Formula & Symmetry & Case & Functional & Remark & Result & measured \\
\hline
SnGeSi & C2/m & (100) surface, 12.4 Å film, hydrogen-capped & GGA-PBEsol & - & slab thickness between the outermost non-H nuclei 10.23 Å; shortest distance between non-H atoms 2.354 Å & - \\
LiC & Immm & sodium replacing lithium, on 1 of 16 sublattice sites & GGA-PBE & doubtful: it includes the strain energy of another functional's geometry & energy of substitution 0.81 eV & - \\
SnSi₉Ge₂ & Fmm2 & - & r²SCAN & - & bulk modulus B_0 79 GPa & - \\
Bi₂Te₂S & R3̄m & 2D slab, 3-layer & PBE+D3(BJ) & - & CBM depth below vacuum 4.58 eV & - \\
In₄GaPAs₄ & I4̄m2 & - & AM05 & doubtful & isotropic shear modulus μ (Hill approximation) 29.25 GPa; aggregate Young's modulus Y (VRH) 75.14 GPa; C11 101.2 GPa; C12 27.93 GPa; C13 44.64 GPa; C33 86.60 GPa & - \\
MgHg₂ZnTe₄ & I4̄ & - & PBE+D3(BJ) & - & formation energy from the elements -0.32 eV atom⁻¹ & - \\
CsY₂CAs & P4mm & nitrogen replacing carbon, on 1 of 6 sublattice sites & GGA-PBEsol & doubtful & total spin magnetic moment of the cell 0.244 Bohr magnetons; maximum atom-resolved spin moment 0.011 Bohr magnetons & - \\
Ga3P2As & Cmc21 & (110) surface, 7.6 Å film & GGA-PBE & - & IP 5.42 eV & - \\
InAlNSb & P3m1 & neutral missing indium atom, 36-atom supercell, referenced to the pure elements & GGA-PBEsol & - & defect formation energy 0.86 eV & - \\
Ge₂SiP₃ & Cm & - & LDA & doubtful: the gap is so narrow that the bands may be inverted & hole effective mass m_h* harmonically averaged over directions 0.235 m₀ & - \\
TaSe2 & P63/mmc & sheet, 2 layers & r2SCAN+D3(BJ)-ATM+SOC & doubtful: it includes the strain energy of another functional's geometry & cleaving energy 0.31 J/m^2 & - \\
LiCuH₂(110) surface & I4̄2d & 6.0 Å slab & GGA-PBE & - & slab thickness d between the centres of the outermost atoms 5.012 Å; shortest interatomic distance 1.595 Å & - \\
SnCu & - & film with its surfaces parallel to the (101̄0) planes, thickness: approx. 11 Å & GGA-PBE & doubtful & N(E) within ~0.2 eV of E_F 0.463 states/eV per atom & - \\
Si₂CGe & P3m1 & gallium replacing silicon (next to 1 Ge and 3 Si), doped with 5.56% gallium & GGA-PBE & - & cell length a 3.518 Å; c-axis length 6.002 Å; ⟨d_NN⟩ (dopant site, 4-fold coordination) 2.340 Å; relative change in volume per atom -0.083 % & - \\
GaAl₂N₃ & P3m1 & - & PBE0 & - & theoretical largest eigenvalue gap in the neighborhood of the Fermi level 5.022 eV; theoretical E_gap (HOMO-LUMO) 5.022 eV & GaAl2N3 (alloy, P63mc): band gap 4.87 eV (film, optical transmittance and reflectance) \\
InGaSe2 & R3m & sheet, 2 layers & MS2 & - & theoretical minimum direct band gap 1.399 eV & - \\
TaNb₃N₄ & P6̄m2 & - & LDA & - & N(E) within ~0.4 eV of E_F 0.116 states/eV per atom & - \\
Mg₃Zn₂HgO₆(100) surface & C2 & 4.9 Å slab & r2SCAN+SOC & doubtful: it includes the strain energy of another functional's geometry & surface energy per unit area 1.25 J/m^2 & - \\
TaGe2 & - & (0001) film, about 9 Å thick, with Si for the outermost Ge & WC & - & N(E) within ~0.2 eV of E_F 0.760 states/eV per atom & - \\
beta-GaS & P63/mmc & sheet, 3 layers & r2SCAN+rVV10 & - & hole effective mass m_h* harmonically averaged over directions 4.243 m₀ & - \\
Al₅InP₄As₂ & Cm & - & GGA-PBE & - & formation energy from the elements -0.51 eV atom⁻¹ & - \\
awaruite (Ni₃Fe) & - & (111) surface plane, 4.1 Å slab & LDA & doubtful: it includes the strain energy of another functional's geometry & surface energy per unit area 2.53 J/m^2 & - \\
Ga₃AlP₄ & Pmm2 & neutral antisite phosphorus on the gallium sublattice (site 2 of 2), 32-atom supercell, referenced to the pure elements & GGA-PBE & - & defect formation energy 2.75 eV & - \\
IrAl₃(112̄0) surface & R3̄m & 4.3 Å slab & r²SCAN & - & surface energy per unit area 1.64 J/m^2 & - \\
Sc₂GaN₃ & - & film with its surfaces parallel to the (101̄0) planes, approx. thickness: 8 Å, orientation: {211} (parent cubic basis), substitution: Bi for outermost Sc & GGA-PBEsol & - & IP 4.20 eV & - \\
CdZnSSe & P3m1 & neutral H interstitial, 36-atom cell, from the pure elements & LDA & doubtful: it includes the strain energy of another functional's geometry & defect formation energy 1.32 eV & - \\
Sc₂InGaO₆ & R3 & tin replacing gallium, on 1 of 4 sublattice sites & GGA-PBEsol & - & energy of substitution 2.12 eV & - \\
Cd₃MnS₄ & I4̄2m & indium replacing cadmium (site 2 of 2), on 1 of 12 sublattice sites & GGA-PBE & doubtful: the moment doesn't fit the electron count, so bands are partly filled on this k-mesh & theoretical largest eigenvalue gap in the neighborhood of the Fermi level 0.378 eV; theoretical E_gap (HOMO-LUMO) 0.000 eV & - \\
Ni₃AgAl₄ & Cmmm & - & MACE-MPA-0 (machine-learned potential) & - & volume per atom 13.0 A^3/atom & - \\
WSSe & R3m & sheet, 1 layer & SCAN & doubtful & CBM depth below vacuum 4.14 eV & - \\
AgInSn(112̄0) surface & P3m1 & 6.8 Å slab & GGA-PBE & - & avg. NN distance r_NN 2.873 Å; slab thickness d between the centres of the outermost atoms 5.426 Å; shortest interatomic distance 2.811 Å & - \\
In₂SeS & R3m & 2D slab, 2-layer & GGA-PBE & doubtful & CBM depth below vacuum 4.88 eV & - \\